At the WC level, Zr4SnC2As [P-6m2] shows a theoretical band gap of 0.00 eV.

At the AM05 level, PdNi2AgSn2 intermetallic [Cmmm] (+0.8% isotropic strain within the (100) plane) shows a volume per atom of 17.6 Å3/atom.

According to GLLB-SC, SrGeP2 [I-42d] has an average electron effective mass of 0.42 m_e.

According to PBEsol, the cesium lithium bismuth bromide CsLi2BiBr6 [R-3] (remark: without LO-TO splitting) has a top zone-centre optical mode of 256 cm-1.

According to SOGGA, MgCdO2 [R3m] (at 2 GPa) (remark: doubtful) has a relative permittivity εr (electronic contribution, averaged over directions) of 5.029 and a polarization-averaged long-wavelength refractive index of 2.243.

At the PBEsol level, ordered Sr0.5Ba0.5CuAs [P-3m1] shows a lowest ω_opt(Γ) (< 0 if imaginary) of 77.99 cm-1.

At the PBE0 level, Cs2AgRhF6 [Fm-3m] (on the lattice of Cs2KRhF6) shows a theoretical Eg (direct) of 4.263 eV.

At the PBEsol+DMFT level, gamma′-trinickel aluminide shows a largest lasting magnetic moment of any d shell in the paramagnetic regime of 0.152 μ_B, a largest equal-time local magnetic moment of any d shell of 0.999 μ_B and a quasiparticle mass enhancement of 1.650.

According to BEEF-vdW, B19 TiPd [Pmma] (+1.2% isotropic strain within the (100) plane) has a volume per atom of 16.1 Å3/atom. Experimentally, unstrained TiPd (Pm-3m) has a volume of 16.08 Å³/atom (diffraction).

According to rSCAN, CsPH2 [Imm2] has a theoretical Eg (direct) of 2.343 eV.

At the HISS+SOC level, BaCaMg [I4mm] shows a mean density of states in a window of roughly ±0.2 eV centred on EF of 1.052 states/eV per atom and an average Fermi velocity of 2.975 10⁵ m/s.

At the PBEsol on HSE06 bands with spin–orbit coupling level, CaAg2S2 [P-3m1] shows a directionally averaged electron mobility at room temperature of 205.9 cm²/Vs, an electron mobility perpendicular to the c axis at room temperature of 193.1 cm²/Vs, an electron mobility parallel to c at room temperature of 231.4 cm²/Vs, a Tr(μh)/3 at room temperature of 17.23 cm²/Vs, a hole mobility within the (001) plane at room temperature of 13.53 cm²/Vs and a c-axis hole mobility at room temperature of 24.65 cm²/Vs.

At the MACE-MPA-0+D3(BJ) (machine-learned potential) level, AcF2I [P-3m1] ([1-100] axis strained uniaxially by -2.4%) (remark: without LO-TO splitting) shows a top zone-centre optical mode of 348 cm-1.

At the MS-PBEl level, NbAu2 intermetallic [P6/mmm] (under 12 GPa) shows a volume per atom of 16.0 Å3/atom. When NbAu2 (P6/mmm) at ambient pressure is measured, the volume is 16.89 Å³/atom (diffraction).

According to PBEsol, CaPdGa2Pb intermetallic [I4mm] has a ρ_calc of 7.577 g/cm3, an average distance from each atom to its closest neighbor of 2.699 Å, an a-axis length of 4.194 Å, a c-axis lattice parameter of 12.29 Å and a Pb-site bond length averaged over the 5 nearest neighbours of 2.868 Å.

According to PBEsol, Ni8B3C [P422] has a ρ_calc of 8.420 g/cm3, an average distance from each atom to its closest neighbor of 2.086 Å, an a-axis length of 4.877 Å, a c-axis lattice parameter of 4.262 Å and a Ni-site bond length averaged over the 4 nearest neighbours of 2.098 Å.

At the vdW-DF-cx level, Ba2SrCaAg [P4/mmm] shows a mean density of states in a window of roughly ±0.2 eV centred on EF of 0.737 states/eV per atom.

At the HISS level, ordered Zn1.5Cd0.5BiPN4 [P1] shows a volume per atom of 12.6 Å3/atom.

At the PBEsol level, Sc2Co2MnFeGe4 [C222] (remark: not the ground state) shows a lowest ω_opt(Γ) (< 0 if imaginary) of 66.41 cm-1.

At the r2SCAN level, MnPt5 intermetallic [Cmmm] (+2% isotropic strain within the (010) plane) shows a volume per atom of 15.3 Å3/atom.

At the PBEsol level, GeV2C2Sn [P3m1] (remark: doubtful: the cells may be in different spin or electronic states, so their differences needn't come from the stated change) shows a magnetic moment per atom of 0.22 μB/atom.

At the PBEsol level, LuSi [Cmcm] shows a mean density of states in a window of roughly ±0.2 eV centred on EF of 0.455 states/eV per atom and an average Fermi velocity of 5.009 10⁵ m/s.

According to BLYP, AgPt5 intermetallic [C2/m] has a mean density of states in a window of roughly ±0.2 eV centred on EF of 1.429 states/eV per atom.

At the HSE06+D3(BJ) level, ZnSnS3 [R-3] shows a theoretical band gap of 2.27 eV.

According to SevenNet-0 (machine-learned potential), the calcium magnesium selenide Ca2MgSe3 [P-3m1] (remark: without LO-TO splitting) has a top zone-centre optical mode of 252 cm-1.

At the HSE06 level, Rb2ZrCl4Br2 [I4/m] (remark: without LO-TO splitting) shows a top zone-centre optical mode of 306 cm-1.

At the HSEsol level, Mg2CdC3N6 [C2/m] (remark: doubtful: it includes the strain energy of another functional's geometry) shows a mixing energy relative to MgCN2 and CdCN2 in the R-3m structure of 5.345 meV atom⁻¹.

At the PBEsol level, fcc palladium shows a mean density of states in a window of roughly ±0.2 eV centred on EF of 2.225 states/eV per atom, an average Fermi velocity of 2.983 10⁵ m/s, an isotropically averaged Drude plasma energy of 7.456 eV and a directionally averaged resistivity–mean free path product of 4.053 10⁻¹⁶ Ω m². As measured, Pd (Fm-3m) has a plasma energy of 5.5 eV.

At the PET-OMat-S (machine-learned potential) level, Co2FeZn intermetallic [P4/mmm] (remark: without LO-TO splitting) shows a top zone-centre optical mode of 289 cm-1.

At the PET-MAD-S 1.6 (machine-learned potential) level, Cd3Se2Te [Imm2] shows a volume per atom of 30.9 Å3/atom.

At the PBEsol level, CsLiSeO4 [F-43m] shows a bulk elastic modulus of 36 GPa.

At the HSE06 level, Ti2Co intermetallic [I4/mmm] (under 4 GPa) (remark: without LO-TO splitting) shows a top zone-centre optical mode of 352 cm-1.